Calculated properties

compound, symmetry, system, theory, remark, highest phonon wavenumber at q = 0 (without LO–TO splitting) [cm-1], measured
chalcopyrite cadmium germanium arsenide, I-42d, "biaxial ε∥ = -0.75%, (001) plane", PBEsol, without LO-TO splitting, 263, "CdGeAs2 (I-42d): highest zone-centre phonon = 274 cm⁻¹ (at room temperature, by Raman scattering, on a slice of an ingot)"
MgNaBO3, C2/c, -0.5% [100] uniaxial strain, PBE, without LO-TO splitting, 1224, -
CuAu-ordered CuInS2, P-4m2, +2% uniaxial strain along [100], PBEsol, without LO-TO splitting, 299, unstrained CuInS2 (I-42d): highest zone-centre phonon = 328 cm⁻¹ (infrared spectroscopy)
Sn2GeSi, P-4m2, -1.5% biaxial strain in the (001) plane, PET-OMat-S (machine-learned potential), without LO-TO splitting, 329, -
ordered CdS0.5Te0.5, P3m1, "biaxial ε∥ = +0.75%, (0001) plane", PET-OMAD-S (machine-learned potential), without LO-TO splitting, 253, -
MgCu, Pm-3m, shear strain of +0.75% between the [001] and [110] directions, EAM (force field), without LO-TO splitting, 265, -
CuSnO2, P4mm, -, LDA, doubtful: it relaxed to a cell whose proportions differ from the given one's by over 8%; without LO-TO splitting, 547, -
B2 AgMg, -, -1.5% [110] uniaxial strain, PBE, without LO-TO splitting, 203, -
TiAl2BaO6, R32, -, MACE-MPA-0 (machine-learned potential), without LO-TO splitting, 769, -
ordered CoGe0.25Si0.75, R3, -, LDA, without LO-TO splitting, 434, -
ordered W0.75Mo0.25S2, P-6m2, +1% [1-100] uniaxial strain, GFN1-xTB (tight binding), without LO-TO splitting, 447, -
B2 ruthenium aluminide, Pm-3m, +2.4% [001] uniaxial strain, SevenNet-l3i5 (machine-learned potential), without LO-TO splitting, 237, -
L10 NiZn, P4/mmm, +3% biaxial strain in the (001) plane, PET-MAD-S 1.6 (machine-learned potential), without LO-TO splitting, 261, -
BiSbSe2Te, -, "sheet, +2% biaxial strain in its plane", PBE, without LO-TO splitting, 170, -
ZnHg2Pb3Te6, P3m1, -, PET-MAD-S 1.6 (machine-learned potential), without LO-TO splitting, 155, -
ordered Hg0.5Zn0.5S, P3m1, -, Stillinger-Weber (force field), without LO-TO splitting, 449, -